DFT (r2SCAN) predicts that La3AsS2 in I4/mmm has a modulus of elasticity in shear of 44 GPa and a Young's modulus E of 111 GPa.
hybrid DFT (HSE06) gives Sr₅Ta₄O₁₅ in P3̄m1 a theoretical minimum direct band gap of 4.48 eV. In experiments on it, the band gap is 4.51 eV (powder, optical absorption).
DFT (r2SCAN) gives Hf₂N in P3̄m1 a calculated density of 13.25 g/cm^3, an energy relative to competing phases of -2 meV per atom, a cohesive energy Ec of 7.20 eV/atom and a total density of states (TDOS) at EF of 0.71 per eV per atom.
hybrid DFT (HSE06) gives CuAlI₄ in P4̄2c a magnetization M of 0.00 μB/atom.
DFT (r2SCAN) predicts that the (110) surface of CaMg₅MnO₈ in Immm has a surface energy σ of 1.00 J m⁻².
DFT (r2SCAN) gives Nd₃Os₄Ge₁₃ in Pm3̄n a modulus of elasticity in shear of 69 GPa and a Young's modulus E of 174 GPa.
r2SCANh predicts that Ti15Sn4OsO40 in P-1 has a formation energy of -2.92 eV/atom.
r2SCAN+rVV10 predicts that the (401̄) surface of NbMoTe₃I in C2/m has a surface energy σ of 0.25 J m⁻².
r2SCAN+rVV10 predicts that TaS in P2₁/m has a magnetization M of 0.00 μB/atom.
r2SCAN+rVV10 gives AcSCl in F-43m a theoretical minimum direct band gap of 4.14 eV.
r2SCAN+rVV10 predicts that Ca₃GeO₅ in P4/ncc has an atomic volume of 14.1 Å3/atom.
DFT (r2SCAN) predicts that Co₃AlSi₅ in Imm2 has a bulk modulus of 181 GPa.
G₀W₀@r2SCAN (with r2SCAN's spin-orbit coupling added) predicts that Ca₃MgSnTe₅ in R3m has a theoretical Eg^dir (G0W0+SOC) of 1.95 eV and a theoretical Eg,dir − Eg (G0W0+SOC) of 0.00 eV.
DFT (r2SCAN) gives the (0001) surface of delafossite AgRhO₂ in R3̄m (remark: may be polar) a surface energy σ of 1.15 J m⁻².
r2SCAN+rVV10 gives CsY₂CuSe₄ in Cmcm a modulus of elasticity in shear of 29 GPa and a Young's modulus E of 73 GPa.
DFT (r2SCAN) predicts that Pd₈Zr₃₃N₃₀ in P1̄ has an atomic volume of 12.8 Å3/atom.